Simulation summary

## trigonal InGaAlN3 [P3m1, #156]
GGA-PBE results
elastic stiffness constant C33: 343.2 GPa
elastic stiffness constant C44: 66.98 GPa
VRH Poisson's ratio: 0.278
empirical-model Hv: 12.28 GPa
polycrystalline longitudinal sound velocity: 6.930 km s⁻¹
isotropic aggregate VS: 3.846 km s⁻¹

## orthorhombic Ba3HfTi2O9 [Amm2, #38], uniaxial strain ∥ [001]: +2.4%, transverse dimensions constant
GGA-PBEsol results
conduction-band effective mass: 0.83 m₀

## cubic HfRh3 [Pm-3m, #221], biaxially strained by -3.6% in the (001) plane
SevenNet-l3i5 (machine-learned potential) results
lowest zone-center optical phonon frequency (negative if imaginary): 83.70 cm^-1

## PbCdSn2S4 [C2/m], -2.25% biaxial strain in the (100) plane
DFT-LDA results
remark: doubtful: the gap is so narrow that the bands may be crossed or inverted
calculated minimum vertical band gap: 0.327 eV

## orthorhombic RbSrFeO3 [Cmce, #64]
PBE+U results
net spin moment: 0.00 μ_B/atom

## Cu [Fm-3m], +1.6% uniaxial strain along [110], other dimensions held
GFN1-xTB (tight binding) results
E_strain: 1.148 meV atom⁻¹
uniaxial stress σ (positive in tension): 1.387 GPa

## monoclinic FeCo3B4 [Pm, #6], +0.5% uniaxial strain parallel to [001]
GGA-PBE results
a: 3.936 Å
cell length b: 3.029 Å
c lattice constant: 5.239 Å
calculated density: 7.336 g cm⁻³
mean nearest-neighbor separation: 1.960 Å
shortest B nearest-neighbour distance: 1.825 Å

## trigonal RuCoNiSi6 [P3m1, #156]
PET-OMat-S (machine-learned potential) results
remark: without LO-TO splitting
highest Γ-point phonon frequency: 361 cm^-1

## tetragonal BaCaNb2O6 [P4/mmm, #123]
GGA-PBEsol results
remark: doubtful
N(E) within ~0.2 eV of EF: 0.244 states/eV per atom

## monoclinic ordered Ga0.75Al0.25N [Pm, #6], -1.2% uniaxial strain parallel to [010]
GGA-PBEsol results
volume per atom: 11.1 Å³ per atom

## monoclinic VSnTe4 [P2/m, #10]
PBE+D3(BJ) results
net spin moment: 0.14 μ_B/atom

## MnCoPtNi [Pmmm], +4.5% biaxial strain in the (001) plane, other dimensions held
DFT-LDA results
remark: doubtful
E_strain: 72.83 meV atom⁻¹
⟨σ∥⟩ (tension positive): 19.97 GPa

## monoclinic Hf3Si3N8 [C2, #5]
revPBE results
remark: doubtful: it includes the strain energy of another functional's geometry
formation energy per atom: -0.94 eV/atom

## tetragonal CoNiCuAl [P4mm, #99], at the lattice parameters of PtNiCuAl
SCAN results
N(E) within ~0.2 eV of EF: 0.578 states/eV per atom
average band velocity magnitude at EF: 4.184 10⁵ m/s
spin polarisation in the vicinity of the Fermi level: -28.73 %
largest on-site spin moment: 1.834 Bohr magnetons

## rhombohedral MnCdTe2 [R3m, #160], under 0.5 GPa pressure
GGA-PBEsol results
remark: not the ground state
a: 4.507 Å
c lattice constant: 21.76 Å
calculated density: 5.500 g cm⁻³
mean nearest-neighbor separation: 2.713 Å
shortest Te nearest-neighbour distance: 2.673 Å
longest Te–neighbour distance in the first coordination sphere: 2.800 Å

## 3R-gallium selenide, biaxially strained by -1.2% in the (0001) plane
rev-vdW-DF2 results
conduction-band effective mass: 0.11 m₀
measured: unstrained GaSe (phase not stated): electron mass = 0.5 m_e (in the basal plane, indirect-gap conduction band minimum)

## Pb2HfSnO6 [P4mm]
MACE-MPA-0 (machine-learned potential) results
lowest zone-center optical phonon frequency (negative if imaginary): -49.33 cm^-1

## AlGa2P3O12 [C2], +2% uniaxial strain along [010]
GGA-PBE results
volume per atom: 13.8 Å³ per atom

## perovskite potassium cobalt fluoride [Pm-3m, #221]
GGA-PBEsol results
volume per atom: 13.1 Å³ per atom
measured: volume = 13.49 Å³/atom (diffraction)

## monoclinic AlScHf2O7 [C2, #5]
MACE-MPA-0+D3(BJ) (machine-learned potential) results
remark: without LO-TO splitting
highest Γ-point phonon frequency: 802 cm^-1

## PtNiGe [Pm], -0.8% biaxial strain in the (010) plane
MS2 results
calculated band gap Eg: 0.00 eV

## tetragonal ordered Hf0.5Zr0.5O2 [P-4m2, #115], biaxially strained by -1.6% in the (001) plane
GGA-PBEsol results
E_strain: 11.11 meV atom⁻¹
⟨σ∥⟩ (tension positive): -9.981 GPa

## orthorhombic NbOS [Cmmm, #65], under 3 GPa pressure
DFT-LDA results
N(E) within ~0.2 eV of EF: 0.514 states/eV per atom

## Fe3Si [Pm-3m]
GGA-PBE results
volume per atom: 11.4 Å³ per atom
measured: Fe3Si (Fm-3m): volume = 11.34 Å³/atom (diffraction)

## baddeleyite-type titanium dioxide, biaxially strained by -1% in the (010) plane
GGA-PBEsol results
conduction-band effective mass: 1.50 m₀
measured: unstrained TiO2 (anatase, I41/amd): electron mass = 1 m_e (smallest effective mass, slightly oxygen-deficient)

## NaGe3P3 [Pmc21], -1% biaxial strain in the (001) plane
PBE+D3 results
conduction-band effective mass: 0.39 m₀

## trigonal TiSi2C2Sn [P3m1, #156], under 8 GPa pressure
MACE-MPA-0 (machine-learned potential) results
volume per atom: 13.2 Å³ per atom

## tetragonal SrMgVO4 [I4mm, #107]
GGA-PBE results
calculated density: 4.413 g cm⁻³
mean nearest-neighbor separation: 1.970 Å
a: 3.752 Å
c lattice constant: 12.13 Å
avg. 1NN shell distance (Mg site): 2.009 Å

## rhombohedral AuInSeTe [R3m, #160]
GGA-PBE results
N(E) within ~0.2 eV of EF: 0.237 states/eV per atom
average band velocity magnitude at EF: 4.250 10⁵ m/s

## ZrSSe, sheet, +3% biaxial strain in its plane
GGA-PBEsol results
mean nearest-neighbor separation: 2.610 Å
geometric thickness (center to center of the outermost atoms): 2.919 Å
shortest Zr nearest-neighbour distance: 2.563 Å
longest Zr–neighbour distance in the first coordination sphere: 2.703 Å

## α-cristobalite silica, (110) in-plane biaxial strain of +3%, no out-of-plane cell relaxation
DFT-LDA results
conduction-band effective mass: 0.55 m₀
measured: SiO2 (amorphous): electron mass = 0.5 m_e (film, tunnelling effective mass, thermally grown thin oxide, Fowler-Nordheim tunnelling)

## trigonal GeBiSb3S7 [P3m1, #156], under 0.5 GPa pressure
r²SCAN+rVV10 results
calculated minimum vertical band gap: 0.587 eV